Computed values

| Compound | Symmetry | System | Theory | Remark | Result | experimental value |
|---|---|---|---|---|---|---|
| clean (0001)-oriented α-Al$_2$O$_3$ surface | - | C atom (bonded to 3 H and Si; one of 3 alike) of intact adsorbed SiMe3Cl, surface coverage 0.73 nm⁻² | PBEsol ΔSCF on r²SCAN+rVV10 geometries | not checked against measurements; at best metastable, as a reacted form is lower | core-level C 1s binding-energy shift (relative to C bonded to 3 H and Si in gaseous SiMe3Cl) -0.42 eV | - |
| amorphous InGaZnO4 of low density (5.53 g/cm³) | - | O atom (bonded to 1 In, 1 Ga and 1 Zn; 3.57 Å from the defect) at interstitial H (charge -1; as H on metal; nearest metals Zn at 1.7 Å, Zn at 1.7 Å, Ga at 3.3 Å, Zn at 3.5 Å and In at 3.7 Å) | HSE06 on r²SCAN geometries | such values missed their lab check; a learned potential made the glass; usually not the lowest form at this charge | quadrupole coupling C_Q of ¹⁷O 5.74 MHz | - |
| MoCl3 | C2/c | - | rev-vdW-DF2 | open d shells are described poorly without a U | volume 22.3 Å³/atom | volume = 22.32 Å³/atom (diffraction) |
| gas-phase abstraction Ir(EtCp)(cod) + H → Ir(cyclo[C(CHCH3)CHCHCHCH])(cod) + H2 | - | cod: 1,5-cyclooctadiene | ωB97X-D3(BJ) | - | Hirshfeld charge on the Ir in the first product 0.19 e; H-H distance (new bond in the second product) 0.76 Å; H-H Mayer bond order (new bond in the second product) 1.00 | - |
| intermediate state in Si-Ge bond cleavage by HF$_2$⁻(aq) in SiGe represented by the cluster SiH(SiH$_3$)$_2$-GeH$_3$ | - | 3 further explicit waters, etchant at 1 mol/L, associative path; at this point: adduct | B3LYP-D4/C-PCM | - | Si-Ge distance (bond to the leaving group) 2.527 Å; Si-F distance (new bond) 1.975 Å; angle between the new bond and the bond to the leaving group 176 degrees | - |
| amorphous In-Zn oxide (In:Zn = 1:5) | - | O atom (bonded to 4 Zn; 2.70 Å from the defect) at interstitial H (charge +1; as a hydroxyl; nearest metals Zn at 2.4 Å, Zn at 2.5 Å, Zn at 2.6 Å, Zn at 2.6 Å and Zn at 2.7 Å) | DFT-r2SCAN | such values missed their lab check; a learned potential made the glass; includes a lasting rearrangement of the glass | quadrupole coupling C_Q of ¹⁷O -1.33 MHz; field-gradient asymmetry η 0.33 | - |
| SiO2 on Si0.75Ge0.25(001) strained to Si | - | Si dangling bond (backed by two Si and one Ge, a centre of the Pb family) near the interface, 0.9 Å into the Si0.75Ge0.25 from interface 1, total charge 0, reaction: Si-H + H2O → Si-OH + H2 | r²SCAN+rVV10 | one path at one site in one model; an end point may not be fully relaxed; not checked against measurements | reverse barrier 1.80 eV | - |
| bare NiAl(110) following sulfur adsorption, 1.1 × 10¹⁴ cm⁻² S added | - | reaction S(g) → S(surface), 0.92 nm² supercell | r²SCAN+rVV10 | this method missed its lab check | mean reaction energy (from zero up to this coverage) -5.10 eV | - |
| zinc-blende SiC (3C, F-43m) containing 4.5×10²⁰ In atoms/cm³ in place of 0.926% of the C atoms | - | periodic dopants in charge state q = 0, undoped lattice parameters from r2SCAN, w/o SOC | DFT-r2SCAN | not checked against measurements | band velocity relative to the undoped band's (corrected for the array's band folding, valence band, at the level that one hole per dopant would reach) 0.96; spectral weight kept by the unfolded band (valence band, at the level that one hole per dopant would reach) 84 %; share of the band on In (valence band, at the level that one hole per dopant would reach) 0.3 %; share of the band on the replaced atom before doping (valence band, at the level that one hole per dopant would reach) 0.7 % | - |
| amorphous In-Ga-Zn oxide (In:Ga:Zn = 3:2:1) | - | In atom (with a share of the trapped electrons; neighbours O at 2.10, 2.13, 2.35 and 2.41 Å; nearest metal In at 2.89 Å; 2.85 Å from the defect) at interstitial H (charge -1; as a hydroxyl; nearest metals Zn at 2.3 Å, In at 2.5 Å, Ga at 2.6 Å, In at 2.8 Å and In at 3.4 Å) | HSE06 on r²SCAN geometries | such values missed their lab check, which had only other elements; a learned potential made the glass; it may ionize in a larger cell; metals trap two of the electrons, and in HSE06 such forms are almost never as stable as charge +1 | quadrupole coupling C_Q of ¹¹⁵In -333 MHz; field-gradient asymmetry η 0.61 | - |
| slab model of the antipolar orthorhombic Pbca ZrO$_2$ (100) surface (free-standing, 4 cation layers) | - | bare slab, Miller indices for a 10.1 × 5.3 × 5.1 Å cell | PBEsol on r²SCAN+rVV10 geometries | not checked against measurements | surface energy (mean of both faces) 1.72 J/m2; energy relative to the bulk monoclinic (P21/c) phase 758.8 meV per cation; energy of the crystal that it was cut from relative to the bulk monoclinic (P21/c) phase 41.0 meV per cation; magnitude of the difference between its faces' vacuum levels 0.00 eV | - |
| Hf$_2$Ge | I4/mcm | DFT-r2SCAN optimised crystal structure | HSE06 + Boltzmann transport with a constant relaxation time | the same calculation in r2SCAN missed its lab check on Hall coefficients for a constant mean free path; so anisotropic that a polycrystal's value can lie far from the mean | ordinary weak-field Hall coefficient at 295 K (negative if electron-like) (field along a) 2.81 ×10⁻¹⁰ m³/C; ordinary weak-field Hall coefficient at 295 K (negative if electron-like) (field along c) 23.0 ×10⁻¹⁰ m³/C; ordinary weak-field Hall coefficient at 295 K (negative if electron-like) (averaged over directions) 9.56 ×10⁻¹⁰ m³/C | - |
| RhAl | Pm-3m | Cl on Al's site | RPBE + defect scattering theory | not checked against measurements; may not be converged with the cell's size | residual resistivity in the dilute limit 19.7 μΩ cm per at.% | - |
| reaction Al(hfac)(CH3)2* → Al(hfac)(CH3)* + CH3* on Al-terminated θ-CuAl2(001) | - | hfac: hexafluoroacetylacetonate | harmonic transition-state theory on r²SCAN+rVV10//rev-vdW-DF2 | the same calculation in rev-vdW-DF2 missed its lab check on barriers; the barrier may be too low, as DFT didn't follow the whole path | log10 of the forward rate constant in s⁻¹ (200 °C) 9.4; log10 of the forward rate constant in s⁻¹ (300 °C) 9.9; log10 of the forward rate constant in s⁻¹ (400 °C) 10.3; log10 of the backward rate constant in s⁻¹ (300 °C, per site at unit coverages) 6.4; log10 of the reaction probability per collision from the gas (300 °C) 0.0 | - |
| amorphous In-Ga-Zn oxide (In:Ga:Zn = 2:1:1) | - | Ga atom (bonded to 5 O at 1.84 to 2.21 Å), defect-free, quenched sample 3 | DFT-r2SCAN | such values missed their lab check; a learned potential made the glass | quadrupole coupling C_Q of ⁷¹Ga -18.6 MHz; field-gradient asymmetry η 0.78 | - |
| monoclinic (P21/c) Hf0.5Zr0.5O2 with Y on 12.5% of the cation sites, Ti on 6.25% of the cation sites and compensating vacancies on 3.12% of the O sites | - | stress-free, one quasi-random Hf13Zr13Y4Ti2O62 cell | DFT-PBEsol | not checked against measurements | shortest edge of the pseudocubic cell 5.157 Å; middle edge of the pseudocubic cell 5.212 Å; longest edge of the pseudocubic cell 5.280 Å | - |